{"formula": "ordered NbAs0.5P0.5", "sg": "Imm2, no. 44", "case": "under uniaxial strain of +1.5% in the [001] direction", "xc": "RPBE", "remark": "doubtful", "density of states within about 0.2 eV of the Fermi level [states/eV per atom]": 0.181}
{"formula": "FeB", "sg": "Pnma, no. 62", "lab value": "ordered moment = 1.1 μB (for Fe, 4 K, magnetisation)", "xc": "r2SCAN", "density of states within about 0.2 eV of the Fermi level [states/eV per atom]": 0.602, "spin polarisation near the Fermi level [%]": -32.49, "largest spin moment on one atom [μB]": 1.900}
{"formula": "Ga", "sg": "Cmce", "case": "-3% biaxial strain in the (001) plane", "xc": "BLYP", "density of states within about 0.2 eV of the Fermi level [states/eV per atom]": 0.271, "energy relative to the unstrained cell [meV/atom]": 9.622, "mean in-plane stress, positive in tension [GPa]": -2.160}
{"formula": "Cu2SnHfO4", "sg": "Cm, no. 8", "case": "in the Cu2SnGeO4 lattice", "xc": "LDA", "density of states within about 0.2 eV of the Fermi level [states/eV per atom]": 0.265}
{"formula": "hexagonal MnTe", "xc": "PBE", "remark": "doubtful", "density of states within about 0.2 eV of the Fermi level [states/eV per atom]": 0.125}
{"formula": "Bi4P3Cl3", "sg": "C2/m, no. 12", "case": "ε_biax = -2.25% in the (001) plane, all other strains zero", "xc": "PBE+D3(BJ)", "density of states within about 0.2 eV of the Fermi level [states/eV per atom]": 0.310, "energy relative to the unstrained cell [meV/atom]": 8.331, "mean in-plane stress, positive in tension [GPa]": -2.398}
{"formula": "Ge4SiC3", "sg": "Pmm2, no. 25", "xc": "r2SCAN", "density of states within about 0.2 eV of the Fermi level [states/eV per atom]": 0.115}
{"formula": "Fe5Co2", "sg": "Fmmm, no. 69", "case": "ε_biax = +2.4% in the (001) plane, all other strains zero", "xc": "r2SCAN", "density of states within about 0.2 eV of the Fermi level [states/eV per atom]": 0.430, "spin polarisation near the Fermi level [%]": -41.70, "largest spin moment on one atom [μB]": 2.737}
{"formula": "Hf2TiMoSi4", "sg": "Pmm2, no. 25", "xc": "PBEsol", "density of states within about 0.2 eV of the Fermi level [states/eV per atom]": 0.596}
{"formula": "ordered Ga0.5Al0.5Bi", "sg": "P3m1, no. 156", "case": "-4.5% uniaxial deformation along [0001], cell otherwise fixed", "xc": "PW91", "density of states within about 0.2 eV of the Fermi level [states/eV per atom]": 0.049}
{"formula": "ordered ZnS0.25Se0.75", "sg": "P4/mmm, no. 123", "xc": "r2SCAN", "density of states within about 0.2 eV of the Fermi level [states/eV per atom]": 0.228}
{"formula": "Ru3VO6", "sg": "R3, no. 146", "xc": "PBE", "remark": "doubtful", "density of states within about 0.2 eV of the Fermi level [states/eV per atom]": 0.700}
{"formula": "CuSnO2", "sg": "P4mm, no. 99", "case": "ε_biax = -3.6% in the (001) plane, all other strains zero", "xc": "rev-vdW-DF2", "density of states within about 0.2 eV of the Fermi level [states/eV per atom]": 0.242, "mean Fermi velocity [10⁵ m/s]": 5.104, "energy relative to the unstrained cell [meV/atom]": 33.28, "mean in-plane stress, positive in tension [GPa]": -10.03}
{"formula": "Fe2Pt3Ni3", "sg": "Pmm2", "xc": "PBE", "density of states within about 0.2 eV of the Fermi level [states/eV per atom]": 0.834, "spin polarisation near the Fermi level [%]": -55.71, "largest spin moment on one atom [μB]": 3.041}
{"formula": "CoNi4Cu5", "sg": "P-6m2, no. 187", "xc": "PBE", "remark": "doubtful", "density of states within about 0.2 eV of the Fermi level [states/eV per atom]": 1.142}
{"formula": "Sr5Ag4Al", "sg": "P4/mmm, no. 123", "xc": "PBE", "density of states within about 0.2 eV of the Fermi level [states/eV per atom]": 0.817}